* Ba$_2$Ga$_2$TaNbO$_{10}$ (P$\bar{1}$), +1.2% (001) biaxial strain: GGA-PBEsol minimum optical phonon frequency ω$_{min}$ at the Γ point (imaginary modes negative) 59.97 1/cm, orientationally averaged electronic relative permittivity ε$_r$,∞ 4.511, static refractive index n(0) averaged over directions 2.124
* SSb2SeTe (No. 10): HSE calculated VBM–CBM gap 0.24 eV
* CoCu$_5$ (P4/mmm), keeping the CoPt$_5$ lattice: r²SCAN minimum optical phonon frequency ω$_{min}$ at the Γ point (imaginary modes negative) 51.97 1/cm
* lanthanum scandate (LaScO$_3$) (R$\bar{3}$): rVV10 calculated VBM–CBM gap 3.95 eV [measured: LaScO3 (Pnma): band gap 6.0 eV (onset of optical conductivity)]
* chalcopyrite silver aluminum sulfide (I$\bar{4}$2d), -1.2% (001) biaxial strain: DD-PBE0 calculated E$_g$^dir 3.240 eV [measured: unstrained AgAlS2 (I-42d): band gap 3.13 eV (single crystal, room-temperature gap)]
* Li$_2$AlBSe$_4$ (I$\bar{4}$): r2SCAN+D4 enthalpy of formation -0.94 eV per atom
* Zn$_4$As$_2$IBr (I$\bar{4}$), -0.8% (100) biaxial strain: r²SCAN minimum optical phonon frequency ω$_{min}$ at the Γ point (imaginary modes negative) 31.14 1/cm, orientationally averaged electronic relative permittivity ε$_r$,∞ 6.670, static refractive index n(0) averaged over directions 2.583
* Ni$_2$AuAl (P4/mmm): rSCAN enthalpy of formation -0.37 eV per atom
* Ti$_2$MoPd (Fm$\bar{3}$m): r²SCAN electron-phonon coupling parameter 0.130, mean free path of electrons at 300 K 15.18 nm
* Mg$_4$YSc$_3$Ir$_2$ (Amm2), -1.5% (010) biaxial strain: PET-OMAD-S (machine-learned potential) minimum optical phonon frequency ω$_{min}$ at the Γ point (imaginary modes negative) 97.43 1/cm
* PbGe$_3$O$_8$ (Cmmm): HSE calculated VBM–CBM gap 2.15 eV
* 9R perovskite barium metasilicate, +2.4% equibiaxial strain in (11$\bar{2}$0), other strain components zero: r²SCAN (remark: without LO-TO splitting) top zone-centre optical mode 762 1/cm
* AgInZrTe$_3$ (P2$_1$/m): GGA-PBEsol enthalpy of formation -0.51 eV per atom
* In3Ga3NAs5 (Pmm2): DFT-LDA (remark: doubtful: it includes the strain energy of another functional's geometry) enthalpy of formation -0.16 eV per atom
* magnesium orthogermanate (Mg$_2$GeO$_4$) (Fd$\bar{3}$m): HSE enthalpy of formation -2.47 eV per atom
* CuSnP$_2$ (I$\bar{4}$2d): PET-MAD-S 1.6 (machine-learned potential) minimum optical phonon frequency ω$_{min}$ at the Γ point (imaginary modes negative) 90.38 1/cm
* In$_2$TaNbO$_8$ (P2), +1.5% (010) biaxial strain: N12-SX calculated VBM–CBM gap 5.01 eV
* antiferroelectric potassium cyanide, [001]–[100] shear strain: +4.5%: HSE calculated E$_g$^dir 7.094 eV
* ZrVMo (P3m1), on the lattice of ZrNbMo: WC calculated VBM–CBM gap 0.00 eV
* MgZn$_3$S$_2$Te$_2$ (R3m): rev-vdW-DF2 volume per atom 25.2 Å³ per atom
* BaGaInS4 (P4/nbm): GGA-PBEsol hole effective mass (harmonic mean over directions) 1.174 m_e, polycrystalline shear modulus in the Voigt-Reuss-Hill approximation 18.11 GPa, VRH Young's modulus 45.83 GPa, elastic constant C$_{11}$ 55.43 GPa, elastic constant C$_{12}$ 14.86 GPa
* RbScZnBr$_3$Cl$_3$ (P1): HSE06+BSE binding energy of the first direct exciton 1.254 eV, lowest dipole-allowed exciton energy 3.264 eV, index of refraction at 589 nm (excitons included) 1.974
* Na$_2$AgAuTe$_2$ (P$\bar{6}$m2): DFT-LDA volume per atom 24.3 Å³ per atom
* FeIr$_3$ (P4/mmm), +3.6% (110) biaxial strain: LDA+SOC magnetic moment 0.00 μ_B/atom
* Pt2Te (P63/mmc): r2SCAN-L volume per atom 20.0 Å³ per atom
* Ba$_2$HfS$_4$ (I4/mmm): r²SCAN minimum optical phonon frequency ω$_{min}$ at the Γ point (imaginary modes negative) 57.72 1/cm, orientationally averaged electronic relative permittivity ε$_r$,∞ 6.086, static refractive index n(0) averaged over directions 2.467
* Sr$_2$Cu$_2$Ga (Immm): rSCAN calculated VBM–CBM gap 0.00 eV
* Mg$_2$BeO$_3$ (Cc): MACE-MPA-0 (machine-learned potential) minimum optical phonon frequency ω$_{min}$ at the Γ point (imaginary modes negative) 157.6 1/cm
* Cu$_2$Bi$_2$O$_2$SSe (P4mm), -1.2% strain applied along the [001] axis: r2SCAN+D3(BJ) volume per atom 16.3 Å³ per atom
* ordered Zr$_{0.5}$Ti$_{0.5}$N (P4/mmm): PET-OMat-S (machine-learned potential) volume per atom 11.0 Å³ per atom
* PdGeTe (F$\bar{4}$3m): HSE enthalpy of formation -0.30 eV per atom
* Mg2V2O7 (C2/m): GGA-PBEsol (remark: doubtful: two programs disagree under PBEsol) static dielectric constant ε$_0$ 47.4 [measured: Mg2V2O7 (P-1): static permittivity 10.5 (polycrystal, microwave dielectric measurement)]